When the Sc-Ag-Al compound Sc2AgAl (No. 123) is calculated with r2SCAN+rVV10, the bulk elastic modulus is 87 GPa. We ran DFT-r2SCAN on ordered Ga0.5Al0.5N (No. 156) (remark: no self-trapped carrier was found) and found that its E_ST (hole) is 0.00 eV. When a (221)-oriented surface of scandium magnesium oxide (Sc3MgO) (No. 221) is calculated with DFT-r2SCAN, the surface energy is 1.40 J m-2. When lanthanum molybdenum oxide (LaMoO4) (No. 15) is calculated with DFT-HSE06, the highest magnetic moment on any atom is 0.45 μB, the μ_0M_s is 0.00 T and the energy advantage of parallel spin alignment over the best alternative arrangement is -4 meV per magnetic atom. We ran r2SCAN+rVV10 on ZrGeTe4 (Cmc21) and found that its E_exf is 22.8 meV Å⁻² and its exfoliation energy excluding the vdW contribution is 6.13 meV Å⁻². When Ti5SiSb2 (No. 140) is calculated with DFT-r2SCAN, the G is 73 GPa and the Young's modulus E is 184 GPa. We ran DFT-PBEsol on a (11-24)-oriented surface of Sc-Tl-Al compound Sc4TlAl (No. 187) and found that its surface energy is 1.40 J m-2. When interstitial H in AgCuHgGeTe4 (I-4) is calculated with a hydrogen-like model (on r2SCAN's band mass) (remark: a hydrogen-like estimate), the donor ionisation energy (E_C − E_D) is 0.01 eV and the trap depth of the deepest defect level, relative to the nearest band edge is 0.01 eV. We ran RPBE on a (001)-oriented surface of terbium palladium antimonide (Tb5Pd2Sb) (No. 140) (remark: on the Sb side of (001), S next to Tb, H to Sb and Tb) and found that its activation barrier E_a for H2S(ads) dissociation calculated with the RPBE functional is 0.12 eV and its H2S dissociation TS energy (RPBE) is -0.288 eV. We ran DFT-PBEsol on a (023)-oriented surface of zirconium gallium carbide (Zr4GaC2) (No. 63) and found that its work function Φ is 3.61 eV. We ran DFT-r2SCAN on niobium palladium selenide (NbPd15Se32) (No. 1) and found that its V/N is 21.0 Å^3/atom. We ran DFT-r2SCAN on LaRu4B4 (P42/n) and found that its V/N is 12.7 Å^3/atom. Measurements on LaRu4B4 (P42/n) find a volume of 12.68 Å³/atom (diffraction). We ran DFT-r2SCAN on strontium samarium aluminum oxide (SrSmAlO4) (No. 107) and found that its V/N is 12.1 Å^3/atom. We ran r2SCAN+rVV10 on a (110)-oriented surface of ordered Ga0.5Al0.5Sb (No. 122) and found that its surface energy is 0.72 J m-2. When Ag8Hg3Sn4WSe16 (No. 1) is calculated with r2SCAN+rVV10, the V/N is 27.2 Å^3/atom. When the Gd-Co-Sn compound Gd2CoSn6 (No. 65) is calculated with DFT-r2SCAN, the heat of formation is -0.40 eV atom⁻¹.